Simulation summary

## triclinic K2Mn(SO4)2·2H2O (space group P-1)
PBE+U results
lattice constant a: 6.671 angstrom
unit cell dimension b: 7.580 angstrom
c-axis length: 10.881 angstrom
α: 72.61 deg
interaxial angle β: 73.81 deg
γ: 69.00 deg

## xenotime thulium(III) phosphate
r2SCANh results
lattice constant a: 6.787 angstrom
c-axis length: 5.937 angstrom
expt.: a = 6.847, c = 5.994 Å (zircon)

## Heusler Pd2ZrSn
r²SCAN results
lattice constant a: 6.595 angstrom
expt.: a = 6.561 Å (cubic MnCu2Al-type full Heusler, 300 K, powder XRD)

## orthorhombic PbFeO(BO3) (space group Pnma)
GGA-PBEsol results
lattice constant a: 6.611 angstrom
unit cell dimension b: 5.892 angstrom
c-axis length: 8.698 angstrom
expt.: a = 6.984, b = 5.974, c = 8.345 Å (diffraction, on the paper's own axes)

## CePt (space group Cmcm)
PBE0 results
lattice constant a: 3.914 angstrom
unit cell dimension b: 11.253 angstrom
c-axis length: 4.474 angstrom
expt.: a = 3.884, b = 10.845, c = 4.516 Å (diffraction, on the paper's own axes)

## cubic sodium chlorate (NaClO3) (space group P213)
GGA-PBEsol results
lattice constant a: 6.580 angstrom
expt.: a = 6.55 Å (NaClO3 type)

## orthorhombic Ba2BiFeS5 (space group Pnma)
HSE results
lattice constant a: 12.219 angstrom
unit cell dimension b: 8.903 angstrom
c-axis length: 9.037 angstrom
expt.: a = 12.096, b = 8.893, c = 8.824 Å (orthorhombic Pnma, powder, 300 K, synchrotron XRPD Rietveld, on the paper's own axes)

## SrMg3SiN4 (space group I41/a)
r2SCAN0 results
lattice constant a: 11.461 angstrom
c-axis length: 13.469 angstrom
expt.: a = 11.495, c = 13.512 Å (293 K, diffraction)

## orthorhombic indium sesquitelluride (In2Te3) (space group Imm2)
r2SCAN+D3 results
lattice constant a: 4.382 angstrom
unit cell dimension b: 13.199 angstrom
c-axis length: 6.260 angstrom

## rutile iridium(IV) oxide
GGA-PBEsol results
lattice constant a: 4.471 angstrom
c-axis length: 3.154 angstrom
expt.: a = 4.48, c = 3.14 Å (tetragonal)

## cubic perovskite potassium trifluorocobaltate(II)
r²SCAN results
lattice constant a: 4.051 angstrom
expt.: a = 4.069 Å

## monoclinic CsBiGeS4 (space group P21/c)
rVV10 results
lattice constant a: 6.657 angstrom
unit cell dimension b: 6.902 angstrom
c-axis length: 19.116 angstrom
interaxial angle β: 112.47 deg